rigid-ion Morse (force field) predicts that A-type Nd2O3 (+0.5% (0001) biaxial strain) has an average volume per atom of 15.7 Å³/atom. In experiments on unstrained Nd2O3 (P321), the volume is 15.35 Å³/atom (diffraction).